Simulation summary

At the PBEsol+D3 level, rhombohedral CdSnO3 (cadmium metastannate) (space group R32) (remark: doubtful: it includes the strain energy of another functional's geometry) shows a formation energy of -1.5 eV per atom.
According to PBEsol, trigonal CsRbZrF6 (space group P3m1) has a formation energy of -3.4 eV per atom.
According to r2SCAN, cubic Li3Ga (space group Fm-3m) has a formation energy of -0.2 eV per atom.
According to PET-MAD-S 1.6+D3(BJ) (machine-learned potential), monoclinic AsPN2F4 (space group Cm) has a formation energy of -1.5 eV per atom.
At the PBEsol level, trigonal Hg4Zn4S3Te5 (space group P3m1) shows a formation energy of -0.3 eV per atom.
At the LDA level, IrCo2 (space group C2/m) (remark: doubtful: it includes the strain energy of another functional's geometry) shows a formation energy of 0.1 eV per atom.
According to PBE+D3, hexagonal Ba2CuTe3 (space group P-6) (remark: doubtful: it includes the strain energy of another functional's geometry) has a formation energy of -0.7 eV per atom.
At the PBE level, rhombohedral NiCu3 (space group R-3m) shows a formation energy of 0.0 eV per atom.
In the lab, WO2 (P21/c) shows a formation enthalpy of -589.9 kJ/mol, or -2.038 eV/atom. According to PBE, rutile-type tungsten dioxide has a formation energy of -1.8 eV per atom.
According to PBE, LiAlSn2O6 (space group Pmm2) has a formation energy of -1.7 eV per atom.
According to r2SCAN, orthorhombic Sn4O7Te (space group Pmm2) (remark: doubtful: it includes the strain energy of another functional's geometry) has a formation energy of -1.4 eV per atom.
According to PET-OMat-S (machine-learned potential), trigonal Au3In4Sn2 (space group P-3m1) (P-3m1 atomic arrangement with 67% mixed pairs) has a formation energy of -0.2 eV per atom.
At the PBE level, Y2Si2O7 (space group P21/m) shows a formation energy of -3.2 eV per atom.
According to optB88-vdW, trigonal SnSiGe2 (space group P3m1) (remark: doubtful: it includes the strain energy of another functional's geometry) has a formation energy of 0.1 eV per atom.
At the SevenNet-0 (machine-learned potential) level, W2Nb2S7Se (space group Pm) (remark: doubtful: it includes the strain energy of another functional's geometry) shows a formation energy of -0.9 eV per atom.
According to PET-OMat-S (machine-learned potential), Li2Bi (space group Fd-3m) has a formation energy of -0.2 eV per atom.
According to PET-OMat-S (machine-learned potential), half-Heusler ZrCoBi has a formation energy of -0.4 eV per atom.
At the PBEsol level, cubic FeCoPd2 (space group Fm-3m) shows a formation energy of 0.2 eV per atom.
According to BLYP, cubic Cs2LiLaF6 (space group Fm-3m) has a formation energy of -3.6 eV per atom.
According to PBE, tetragonal SiGe (space group I-4m2) (remark: doubtful: it includes the strain energy of another functional's geometry) has a formation energy of 0.3 eV per atom.
According to PBE, 6H-GeC (space group P63mc) (started as P63mc (form 2)) (remark: doubtful: it includes the strain energy of another functional's geometry) has a formation energy of 0.4 eV per atom.
At the r2SCAN level, hexagonal GeZn2O3 (space group P63mc) shows a formation energy of -1.2 eV per atom.
According to WC, rhombohedral Co3PtSi4 (space group R3) (remark: doubtful: it includes the strain energy of another functional's geometry) has a formation energy of -0.6 eV per atom.
At the r2SCAN level, Mo6SbSe8 (space group R-3) (remark: doubtful: it includes the strain energy of another functional's geometry) shows a formation energy of -0.5 eV per atom.
According to PBE, orthorhombic BaSrBi (space group Imm2) has a formation energy of -0.8 eV per atom.
Experiment gives ZnMn2O4 (hetaerolite, I41/amd) a formation enthalpy of -1337 kJ/mol (298.15 K). According to PBE+U, orthorhombic ZnMn2O4 (zinc manganite) (space group Fddd) has a formation energy of -2.0 eV per atom.
At the SevenNet-l3i5 (machine-learned potential) level, tetragonal HfVNi2 (space group P4/mmm) shows a formation energy of -0.3 eV per atom.
At the PBE level, cubic PtInGa (space group F-43m) shows a formation energy of -0.5 eV per atom.
According to PBEsol, orthorhombic Ba4SnZr5O15 (space group Cmmm) (remark: doubtful: it includes the strain energy of another functional's geometry) has a formation energy of -3.3 eV per atom.
At the PBE level, Pt2GeSi (space group P21/m) shows a formation energy of -0.6 eV per atom.
According to PET-OMat-S (machine-learned potential), tetragonal PtInSn (space group P-4m2) has a formation energy of -0.5 eV per atom.
At the PET-OMat-S (machine-learned potential) level, orthorhombic AlGaAsN (space group I212121) shows a formation energy of -0.5 eV per atom.